HSE06@PBE gives W3MoS4Se4 (Pm) (-0.75% uniaxial strain along [010]) a calculated band gap of 1.20 eV.
LDA predicts that ordered InTe₀.₅Se₀.₅ (P6₃mc) has a lowest optical phonon at the zone centre (negative if imaginary) of 15.65 cm⁻¹.
r2SCAN gives AlNbTiC (P3̄m1) (-3% axial strain in the [0001] direction) a density of states within about 0.4 eV of the Fermi level of 0.344 states/eV per atom, an energy relative to the unstrained cell of 10.48 meV/atom and a uniaxial stress, positive in tension of -7.774 GPa.
PBE+D3(BJ) predicts that WNbS₄ (P6̄m2) (+3% (0001) biaxial strain, out-of-plane dimension fixed) has a mean distance to the nearest neighbour of 2.458 Å, a shortest distance from Nb to its first shell of neighbours of 2.471 Å and a longest distance from Nb to its first shell of neighbours of 2.471 Å.
PET-MAD-S 1.6 (machine-learned potential) gives t-Te (remark: doubtful: it relaxed to a cell whose proportions differ from the given one's by over 8%) a bulk modulus of 18 GPa. Experimentally, it has a bulk modulus of 23.02 GPa (hexagonal).
MACE-MPA-0 (machine-learned potential) gives Hf₂AgLaO₆ (P4/mmm) a bulk modulus of 181 GPa.
HSE06@PBE gives ordered Al₀.₅In₀.₅N (R3m) (+1% (0001) biaxial strain) a calculated smallest direct gap of 1.905 eV. Experimentally, Al0.5In0.5N (alloy, wurtzite, P63mc) has an optical gap of 2.56 eV (film, sputtered on sapphire, degenerate n-type 10^20-10^21 cm-3, Burstein-Moss shifted).
PBEsol predicts that MoSi2-type AlAu₂ has a formation energy of -0.35 eV per atom. In experiments on AlAu2 (γ), the formation enthalpy is -104.7 kJ/mol.
PBEsol predicts that NbP (I41md) has a shear modulus (Hill average) of 115.6 GPa, a Young's modulus (Hill average) of 291.6 GPa, an elastic constant C11 of 348.6 GPa, an elastic constant C12 of 167.1 GPa, an elastic constant C13 of 134.6 GPa and an elastic constant C33 of 280.0 GPa. Experimentally, it has a C11 of 350 GPa (tetragonal non-centrosymmetric, single crystal, 77 K, ultrasound pulse-echo) and a C33 of 280 GPa (tetragonal, 1.8 K, ultrasound pulse-echo with density).
PBE predicts that PbSnHfTiO6 (F-43m) has a volume of 13.2 Å³ per atom.
r2SCAN predicts that Sn₂PbBaO₆ (P4/mmm) (+0.5% axial strain in the [001] direction) has an energy relative to the unstrained cell of 0.219 meV/atom and a uniaxial stress, positive in tension of 1.243 GPa.
rSCAN gives antiperovskite PbCa₃O (Pm3̄m) (under 1 GPa pressure) a bulk modulus of 61 GPa.
PBE gives WHfO₄ (Pc) (+0.5% (001) biaxial strain) a volume of 11.2 Å³ per atom.
PBE predicts that Zr₂LaKO₆ (I4̄2m) has a hole mass (harmonic mean over directions) of 1.299 m_e.
SevenNet-0 (machine-learned potential) predicts that ZrHf₂Mg (Pmm2) has a formation energy of 0.07 eV per atom.
MACE-MPA-0 (machine-learned potential) gives NiPdPtFe (Pmmm) (-3.6% (001) biaxial strain) a volume of 13.2 Å³ per atom.
PET-OMat-S (machine-learned potential) gives ordered AlP₀.₂₅As₀.₇₅ (Pmm2) (remark: without LO-TO splitting) a highest zone-center phonon frequency of 405 cm⁻¹.
PW91 predicts that rock-salt CdTe (fixed HgTe cell) has a density of states within about 0.2 eV of the Fermi level of 0.451 states/eV per atom and a mean Fermi velocity of 5.257 10⁵ m/s.
PBEsol gives BiPO₄ (Cmcm) (+2.25% (010) biaxial strain) a volume of 13.7 Å³ per atom. In the lab, unstrained BiPO4 (P21/m) shows a volume of 13.44 Å³/atom (diffraction).
PET-OMat-S (machine-learned potential) predicts that Ta₁₁MgSi₈ (P4/m) has a formation energy of -0.51 eV per atom.
HSE06@PBE gives KLiNb2O6 (R3) a calculated band gap of 5.98 eV.
HSE06 gives ordered GaP₀.₅As₀.₅ (P4̄m2) a calculated band gap of 1.72 eV. As measured, GaP0.5As0.5 (alloy, F-43m) has a band gap of 2.05 eV.
PBE predicts that cubic perovskite SnPbO₃ has a bulk modulus of 142 GPa.
SCAN gives In₄BAsSb₄ (R3̄m) a density of states within about 0.2 eV of the Fermi level of 0.484 states/eV per atom.
PBE predicts that SrCr2As2 (I4/mmm) (+1.2% uniaxial strain along [001]) has a mean transverse strain of -0.433 %.
PBEsol predicts that La2Pd2ZnSn (Pc) has a volume of 22.8 Å³ per atom.
PBE gives Ag3Sn (Fm-3m) a calculated band gap of 0.00 eV. As measured, Ag3Sn (Pmmn) has a band gap of 0 eV (a metal, no gap).
r2SCAN predicts that Cd₃Zn₂Mg₃Te₈ (Pm) has a calculated band gap of 1.64 eV.
PET-OMat-S (machine-learned potential) predicts that YScN₂ (C2/m) has a formation energy of -1.82 eV per atom.
LDA predicts that GaAl₂BAs₄ (P4̄2m) (+2.4% (001) biaxial strain, out-of-plane dimension fixed) has a hole mass (harmonic mean over directions) of 0.138 m_e.
PET-OMAD-S (machine-learned potential) gives Nb₅N₆ (P6₃/mcm) (+2.4% axial strain in the [112̄0] direction) a volume of 11.0 Å³ per atom. In experiments on unstrained Nb5N6 (P63/mcm), the volume is 11.02 Å³/atom (diffraction).
PBE+D3(BJ) gives ordered Mo₀.₇₅W₀.₂₅S₂ (Imm2) (uniaxial [100] strain of +1.5%, laterally clamped) a hole mass (harmonic mean over directions) of 0.674 m_e, an energy relative to the unstrained cell of 2.582 meV/atom and a uniaxial stress, positive in tension of 3.352 GPa.